Calculated properties

r2SCAN gives Al₅GaN₅As (No. 146) a directionally averaged hole effective mass (harmonic mean) of 0.758 m0, a polycrystalline shear modulus in the Voigt-Reuss-Hill approximation of 97.52 GPa, an E_VRH of 244.9 GPa, an elastic stiffness coefficient c11 of 316.6 GPa and an elastic stiffness coefficient c12 of 116.6 GPa. HSE06 predicts that Ta₄Ti₄SiGe₃ (No. 38) has a mean atomic volume of 17 Å³/atom. PET-OMat-S (machine-learned potential) predicts that YMg₆Ca (No. 187) has a mean atomic volume of 26 Å³/atom. PBEsol gives SnZn₂Zr₃ (No. 123) a density of states N(E) averaged over approximately E_F ± 0.4 eV of 0.764 states/eV per atom and a highest Gamma-point phonon wavenumber of the calculated cell of 236.3 cm^-1. PBEsol predicts that Ag₆SrF₈ (No. 148) (remark: without LO-TO splitting) has a highest optical phonon frequency at Γ of 355 cm^-1. evGW0@r2SCAN predicts that rhombohedral β-CuCNS has a calculated E_gap of 3.4 eV. As measured, it has a band gap of 3.6 eV (beta, hexagonal (rhombohedral), powder, UV-visible absorption). LDA gives Cd₄MgO₅ (No. 87) a density of states N(E) averaged over approximately E_F ± 0.2 eV of 0.133 states/eV per atom. PET-MAD-S 1.6 (machine-learned potential) predicts that Na2TiF6 (P-31m) (remark: without LO-TO splitting) has a highest optical phonon frequency at Γ of 586 cm^-1. MS-B86bl predicts that CoCu4 (C2/m) has a density of states N(E) averaged over approximately E_F ± 0.4 eV of 0.423 states/eV per atom, a spin polarization near E_F of -30.97 % and a highest spin magnetic moment among all atomic sites of 1.803 Bohr magnetons. HSE06 predicts that Fr2CuCl5 (P4/mmm) has an elastic stiffness coefficient c13 of 6.59 GPa, an elastic stiffness coefficient c33 of 29.47 GPa, an elastic stiffness coefficient c44 of 6.95 GPa, a highest spin magnetic moment among all atomic sites of 0.600 Bohr magnetons, a Poisson's ratio (Hill) of 0.257 and a longitudinal acoustic velocity (polycrystalline average) of 2.162 km s⁻¹. r2SCAN gives AlRu₄Ge₃ (No. 229) a compression modulus of 236 GPa. PET-MAD-S 1.6 (machine-learned potential) predicts that Hg₄MgSe₂Te₃ (No. 119) has a ΔH_f of -0.4 eV per atom. LDA gives Mg₃BaSe₄ (No. 194) a ΔH_f of -1.4 eV per atom. LDA predicts that InHfSeS (No. 160) has a calculated E_gap of 0.0 eV. LDA predicts that Ag₅Eu (No. 216) has a total magnetic moment per atom of 1.2 μB per atom. HSE06+BSE predicts that BeCdZn2S4 (Amm2) has a BSE refractive index at 589 nm of 2.574.